Computed values

| Compound | Symmetry | Method | Average volume per atom [A^3/atom] | experiment |
|---|---|---|---|---|
| AgPbSeBr | P3m1 | r2SCAN meta-GGA | 30 | - |
| Bi2GeI2 | R-3m | r2SCAN+rVV10 | 37 | - |
| Lu2OsI2 | R-3m | vdW-DF3-opt2 | 29 | - |
| NbOI3 | C2 | rev-vdW-DF2 | 31 | - |
| Li5CuI3Br3 | Cm | r2SCAN+D4 | 28 | - |
| NaSrSn | P63/mmc | r2SCAN+rVV10 | 33 | - |
| RbSnCl3 | Pna21 | r2SCAN+rVV10 | 33 | - |
| KOs2O6 | P-1 | r2SCAN meta-GGA | 12 | KOs2O6 (Fd-3m): volume = 14.25 Å³/atom (diffraction) |
| ThRh3B2 | P6/mmm | r2SCAN meta-GGA | 14 | - |
| TiBF | P-3m1 | r2SCAN+rVV10 | 10 | - |
| NaAlTe2 | R-3m | r2SCAN+rVV10 | 27 | - |
| Cs3AlCl6 | Fm-3m | r2SCAN+rVV10 | 33 | - |